{"formula": "GeSi", "sg": "#51", "xc": "MACE-MPA-0 (machine-learned potential)", "average volume per atom [A^3/atom]": 22}
{"formula": "NW", "sg": "#186", "case": "(0001) in-plane biaxial strain of +3%, no out-of-plane cell relaxation", "xc": "DFT (r2SCAN)", "mean NN distance [Å]": 2.019, "shortest bond length from W to its first coordination sphere [Å]": 2.019, "longest center-to-vertex distance in the W coordination polyhedron [Å]": 2.104}
{"formula": "GeSSe", "sg": "#156", "xc": "PBE+D3(BJ)", "density [g/cm3]": 4.899, "mean NN distance [Å]": 2.480, "length of lattice vector a [Å]": 3.506, "length of lattice vector c [Å]": 5.849, "⟨dNN⟩ (Ge site, 6-fold coordination) [Å]": 2.493, "measured": "GeSSe (α): density = 4 g/cm³"}
{"formula": "Au3Sn", "sg": "#221", "xc": "WC", "density of states within about 0.2 eV of the Fermi energy [states/eV per atom]": 0.365}
{"formula": "perovskite KZnF3", "sg": "Pm-3m", "case": "-1.5% uniaxial strain along [001]", "xc": "DFT (PBE)", "average volume per atom [A^3/atom]": 14, "measured": "unstrained KZnF3 (Pm-3m): volume = 13.29 Å³/atom (diffraction)"}
{"formula": "Ba2O3Sr", "sg": "#164", "case": "under 2 GPa", "xc": "DFT (PBE)", "volumetric strain [%]": -2.569}
{"formula": "CuO2Zn", "sg": "#115", "xc": "SevenNet-0 (machine-learned potential)", "enthalpy of formation [eV per atom]": -0.9}
{"formula": "Bi2Te", "sg": "P-3m1", "xc": "GFN1-xTB (tight binding)", "average volume per atom [A^3/atom]": 32}
{"formula": "Cu9NiPt2", "sg": "#123", "xc": "DFT (PBEsol)", "enthalpy of formation [eV per atom]": -0.1}
{"formula": "In3Lu", "sg": "#221", "xc": "rSCAN", "average Fermi velocity [10⁵ m/s]": 8.365}
{"formula": "Ge2MgSnTe5", "sg": "#156", "case": "[0001] axis strained uniaxially by -0.5%", "xc": "rev-vdW-DF2", "density of states within about 0.2 eV of the Fermi energy [states/eV per atom]": 0.611, "strain energy per atom [meV/atom]": 0.034, "σ (uniaxial, tension positive) [GPa]": -0.163}
{"formula": "ScBi2AlO6", "sg": "Imm2", "xc": "DFT (PBE)", "average volume per atom [A^3/atom]": 13}
{"formula": "Co2Fe4NiPt", "sg": "#12", "xc": "PET-OMat-S (machine-learned potential)", "B0 [GPa]": 154}
{"formula": "Al2NP", "sg": "#156", "xc": "hybrid DFT (HSE06)", "theoretical Eg (direct) [eV]": 0.181}
{"formula": "SeSn2Te", "sg": "#38", "xc": "DFT-LDA", "average volume per atom [A^3/atom]": 28}
{"formula": "MgO4Zn3", "sg": "#8", "xc": "PET-OMat-S (machine-learned potential)", "average volume per atom [A^3/atom]": 12}
{"formula": "C2N3Nb3Zr2", "sg": "#160", "case": "under 12 GPa", "xc": "CHGNet 0.3.0 (machine-learned potential)", "average volume per atom [A^3/atom]": 11}
{"formula": "Se", "sg": "#152", "case": "(0001) in-plane biaxial strain of +3%", "xc": "HSE06@PBE", "theoretical Eg (direct) [eV]": 1.450, "measured": "unstrained Se (P3221): smallest direct gap = 1.95 eV (at an unstated temperature)"}
{"formula": "delta′-Ti2N", "sg": "I41/amd", "xc": "DFT (PBE)", "average volume per atom [A^3/atom]": 13, "measured": "volume = 12.58 Å³/atom (diffraction)"}
{"formula": "As2CdFeNa2", "sg": "#115", "case": "spin-unpolarized", "xc": "DFT (r2SCAN)", "density of states within about 0.4 eV of the Fermi energy [states/eV per atom]": 0.983}
{"formula": "Nb3V2N5", "sg": "I4/mmm", "xc": "PET-OMat-S (machine-learned potential)", "lowest zone-centre optic mode frequency (negative when imaginary) [cm⁻¹]": -85.76}
{"formula": "Ge5Si11", "sg": "#6", "case": "(010) in-plane biaxial strain of +1%", "xc": "r2SCAN0", "theoretical electronic band gap [eV]": 1.5}
{"formula": "cubic Br3PbRb", "xc": "PBE0@PBE", "theoretical Eg (direct) [eV]": 2.940}
{"formula": "NbRu3Al2", "sg": "Cmmm", "case": "+2.4% uniaxial strain along [001]", "xc": "DFT (PBEsol)", "length of lattice vector a [Å]": 4.255, "lattice constant b [Å]": 12.65, "length of lattice vector c [Å]": 3.145, "density [g/cm3]": 8.826, "mean NN distance [Å]": 2.619, "shortest bond length from Nb to its first coordination sphere [Å]": 2.646}